## Cs$_{2}$La$_{2}$Bi$_{2}$S (I4/mmm)
BLYP results
N(E) within ~0.2 eV of E$_{F}$: 0.519 states/eV per atom

## ordered Si$_{0.5}$Ge$_{0.5}$O$_{2}$ (I-4), +5.4% [100]/[001] shear strain
DFT (PBEsol) results
conduction-band effective mass: 0.55 mₑ

## ordered NaCdAs$_{0.5}$P$_{0.5}$ (P-4m2)
HSEsol results
computed bandgap energy: 0.44 eV

## RbF (Fm-3m), on the lattice of CsF
AM05 results
conduction-band effective mass: 0.51 mₑ

## ZrVS3Se (Pm), +1.5% uniaxial strain along [010], other dimensions held
vdW-DF results
N(E) within ~0.2 eV of E$_{F}$: 0.561 states/eV per atom
spin polarization near E$_{F}$: 91.19 %
maximum atom-resolved spin moment: 1.188 Bohr magnetons

## IrO3 (R-3c), +1% biaxial strain in the (11-20) plane
MACE-MPA-0 (machine-learned potential) results
volume per atom: 11.5 A^3/atom

## As$_{2}$SSe$_{2}$ (C2/m), pressurized to 0.5 GPa
r²SCAN+D3(BJ) results
conduction-band effective mass: 0.16 mₑ

## BaSnZrTiO$_{6}$ (P4mm), (001) biaxial strain, ε = -1.5%
r2SCAN meta-GGA results
conduction-band effective mass: 0.88 mₑ

## BaCaCdSb$_{2}$ (Cmc2$_{1}$), +3% strain applied along the [100] axis
DFT (PBEsol) results
volume per atom: 32.3 A^3/atom

## TiBr$_{2}$Cl (Amm2)
HSE06+D3 results
a-axis lattice constant: 5.879 Å
length of lattice vector b: 11.44 Å
c-axis lattice parameter: 6.753 Å
theoretical density: 3.556 g/cm³
average distance from each atom to its closest neighbor: 2.465 Å
shortest Br–X distance (X in the first shell): 2.503 Å

## ordered In$_{0.375}$Ga$_{0.625}$P$_{0.625}$As$_{0.375}$ (Pmm2)
MACE-MPA-0 (machine-learned potential) results
volume per atom: 24.0 A^3/atom

## VSn$_{2}$PtTe$_{8}$ (P-3m1)
DFT-LDA results
N(E) within ~0.4 eV of E$_{F}$: 0.621 states/eV per atom
spin polarization near E$_{F}$: 32.31 %
maximum atom-resolved spin moment: 1.570 Bohr magnetons

## C7H7NO2Te4 (P21/c)
HSE06+D3 results
remark: doubtful
conduction-band effective mass: 4.25 mₑ

## C14H14I2N2OZn (P-1)
HSE06+D3 results
theoretical density: 2.107 g/cm³
average distance from each atom to its closest neighbor: 1.253 Å
a-axis lattice constant: 8.517 Å
length of lattice vector b: 9.509 Å
c-axis lattice parameter: 10.71 Å
average distance from the I site to the atoms in its nearest-neighbour shell: 2.553 Å

## ordered MgSe$_{0.125}$Te$_{0.875}$ (Pmm2)
DFT (PBEsol) results
conduction-band effective mass: 0.18 mₑ

## AgAlSiS$_{4}$ (C2)
HSE06 hybrid DFT results
E$_{form}$: -0.76 eV/atom

## Zr$_{3}$Co$_{2}$Cu (P4/mmm), (001) biaxial strain, ε = +1%
EAM (force field) results
elastic strain energy: 1.060 meV/atom
average in-plane stress (σ$_{xx}$ + σ$_{yy}$)/2 (tensile > 0): 0.967 GPa

## Ru$_{2}$Rh$_{4}$CoCu (C222)
HSE06 hybrid DFT results
N(E) within ~0.2 eV of E$_{F}$: 0.571 states/eV per atom
spin polarization near E$_{F}$: -15.50 %
maximum atom-resolved spin moment: 2.363 Bohr magnetons

## AuCuIn$_{2}$ (P3m1)
DFT-LDA results
N(E) within ~0.2 eV of E$_{F}$: 0.401 states/eV per atom

## LiAg2TaSe4 (P-42m)
HSE06 hybrid DFT results
volume per atom: 30.9 A^3/atom

## Hf$_{2}$MnTe$_{4}$ (C2/m)
SevenNet-l3i5 (machine-learned potential) results
remark: without LO-TO splitting
highest optical phonon frequency at Γ: 167 cm^-1

## SrCu$_{3}$Si$_{4}$O$_{12}$ (Im-3)
DFT (PBEsol) results
remark: doubtful: two programs disagree under PBEsol
isotropic Poisson ratio (VRH): 0.231
polycrystalline longitudinal sound velocity: 9.211 km s⁻¹

## C$_{12}$H$_{16}$CdN$_{2}$O$_{8}$ (C2/m)
rVV10 results
computed minimum vertical band gap: 3.255 eV

## L12 TiCo3 (Pm-3m)
MEAM (force field) results
volume per atom: 11.7 A^3/atom
lab value: volume = 11.80 Å³/atom (diffraction)